{"compound": "monoclinic InGaAl2N3As", "space_group": "Pm", "method": "DFT (PBEsol)", "atomic volume [Å³ per atom]": 14.2}
{"compound": "rhombohedral KBrCl2", "space_group": "R-3m", "method": "PET-MAD-S 1.6 (machine-learned potential)", "atomic volume [Å³ per atom]": 40.2}
{"compound": "cubic Ag3AsSe4", "space_group": "P-43m", "system": "(111) plane strained biaxially by -2.4%", "method": "HISS", "atomic volume [Å³ per atom]": 25.8}
{"compound": "rhombohedral Ta2W5", "space_group": "R-3m", "method": "EAM (force field)", "atomic volume [Å³ per atom]": 16.4}
{"compound": "tetragonal Ti2MoAl", "space_group": "P4/mmm", "method": "DFT (PBEsol)", "atomic volume [Å³ per atom]": 15.7}
{"compound": "hexagonal H", "space_group": "P63/mmc", "system": "4 GPa", "method": "DFT-LDA", "atomic volume [Å³ per atom]": 5.3}
{"compound": "hexagonal KAgF2", "space_group": "P63/mmc", "method": "PET-MAD-S 1.6 (machine-learned potential)", "atomic volume [Å³ per atom]": 16.5}
{"compound": "orthorhombic Rb2Li2TeSe", "space_group": "Imma", "system": "uniaxially strained by +2% along [001]", "method": "DFT-LDA", "atomic volume [Å³ per atom]": 27.4}
{"compound": "tetragonal CuAgSn", "space_group": "P4/nmm", "method": "r²SCAN+rVV10", "atomic volume [Å³ per atom]": 19.3}
{"compound": "LaRh2Zn3", "space_group": "P6/mmm", "system": "+2% uniaxial strain along [1-100]", "method": "r2SCAN meta-GGA", "atomic volume [Å³ per atom]": 17.6}
{"compound": "rhombohedral CdPtF6", "space_group": "R-3", "expt.": "volume = 13.82 Å³/atom (diffraction)", "method": "DFT (PBEsol)", "atomic volume [Å³ per atom]": 14.0}
{"compound": "CdMg3S2Te2", "space_group": "Pm", "system": "+0.75% biaxial strain in the (001) plane", "method": "PET-MAD-S 1.6 (machine-learned potential)", "atomic volume [Å³ per atom]": 28.6}
{"compound": "cubic CdSc2O4", "space_group": "Fd-3m", "method": "DFT-LDA", "atomic volume [Å³ per atom]": 12.6}
{"compound": "tetragonal Ca4Mg4Sn3Ge", "space_group": "I4mm", "method": "HSE06 hybrid DFT", "atomic volume [Å³ per atom]": 26.7}
{"compound": "Mg2HfO4", "space_group": "C2/m", "system": "-2.25% biaxial strain in the (100) plane", "method": "DFT (PBEsol)", "atomic volume [Å³ per atom]": 12.5}
{"compound": "orthorhombic Cs2La2ZnCdSe6", "space_group": "Amm2", "method": "r2SCAN meta-GGA", "atomic volume [Å³ per atom]": 34.0}